PET-OMAD-S (machine-learned potential) predicts that BST 50/50 (P4/mmm) (+1.2% biaxial strain in the (100) plane) has an atomic volume of 12.4 A^3/atom.

DFT (PBE) gives NiPdPtFe (Pmmm) (-2.4% biaxial strain in the (010) plane) an atomic volume of 13.3 A^3/atom.

DFT-LDA gives ordered In₀.₅Al₀.₅N (Cm) (+1.5% uniaxial strain along [100]) an atomic volume of 12.5 A^3/atom.

DFT (PBE) gives TiZrHf₂N₄ (Pmm2) (+1% biaxial strain in the (001) plane) an atomic volume of 11.5 A^3/atom.

DFT (PBE) gives Fe₆Cr₆C (Fd-3m) an atomic volume of 10.8 A^3/atom.

PET-OMat-S+D3(BJ) (machine-learned potential) predicts that ordered In₀.₇₅Al₀.₂₅As (Pm) has an atomic volume of 27.0 A^3/atom.

MACE-MPA-0 (machine-learned potential) predicts that CSi5N8 (R-3m) has an atomic volume of 8.3 A^3/atom.

DFT-LDA gives Mg₃PAs (Pmm2) (-3% biaxial strain in the (010) plane) an atomic volume of 21.6 A^3/atom.

In the lab, unstrained BP (F-43m) shows a volume of 11.77 Å³/atom (diffraction). GFN1-xTB (tight binding) gives cubic boron monophosphide (+1.2% biaxial strain in the (110) plane) an atomic volume of 12.2 A^3/atom.

PET-MAD-S 1.6 (machine-learned potential) gives InAlPBi (R3m) an atomic volume of 28.5 A^3/atom.

r2SCAN meta-GGA gives TiHfPb₂O₆ (P4/mmm) (started as P4/mmm) an atomic volume of 13.1 A^3/atom.

MACE-MPA-0 (machine-learned potential) predicts that AlB₂P₂As (P3m1) (+3% biaxial strain in the (10-10) plane) has an atomic volume of 15.1 A^3/atom.